{"compound": "2H-SnS2", "system": "uniaxial [11-20] strain of +0.8%", "method": "r2SCAN+D3(BJ)", "volume [Å³/atom]": 23.1}
{"compound": "wurtzite AlSb", "system": "under biaxial strain of -0.75% in the (0001) plane", "method": "PET-OMAD-S (machine-learned potential)", "volume [Å³/atom]": 28.8, "observed": "unstrained AlSb (F-43m): volume = 28.86 Å³/atom (diffraction)"}
{"compound": "C2 Si2 Ti3 V1", "space_group": "No. 6", "method": "optB88-vdW", "volume [Å³/atom]": 12.8}
{"compound": "Pt2 Sc1 Zn3", "space_group": "No. 191", "method": "PET-MAD-S 1.6 (machine-learned potential)", "volume [Å³/atom]": 16.2}
{"compound": "Hf2 Nb1 Rh6 Zn3", "space_group": "No. 71", "system": "uniaxial [010] strain of -2.25%", "method": "DFT (PBEsol)", "volume [Å³/atom]": 14.7}
{"compound": "Cl4 Cs2 F2 Ge1", "space_group": "No. 139", "system": "at 1 gigapascals", "method": "DFT (PBEsol)", "volume [Å³/atom]": 25.7}
{"compound": "AuGaTe2", "space_group": "I-42d", "system": "+2.4% uniaxial strain along [110]", "method": "r2SCAN0", "volume [Å³/atom]": 29.7}
{"compound": "Pt3 Ta1", "space_group": "No. 69", "method": "DFT-LDA", "volume [Å³/atom]": 15.2, "observed": "Pt3 Ta1 (Pmmn): volume = 15.39 Å³/atom (diffraction)"}
{"compound": "Ag4SnSb", "space_group": "P4/mmm", "method": "OFR2", "volume [Å³/atom]": 19.8}
{"compound": "Al6 Ru1 Ti1", "space_group": "No. 123", "method": "r2SCAN meta-GGA", "volume [Å³/atom]": 14.8}
{"compound": "LiIrGa2", "space_group": "Fm-3m", "method": "PET-OMAD-S (machine-learned potential)", "volume [Å³/atom]": 13.6, "observed": "volume = 13.53 Å³/atom (diffraction)"}
{"compound": "ordered InP0.5As0.25Sb0.25", "space_group": "No. 156", "method": "PET-OMat-S (machine-learned potential)", "volume [Å³/atom]": 29.7}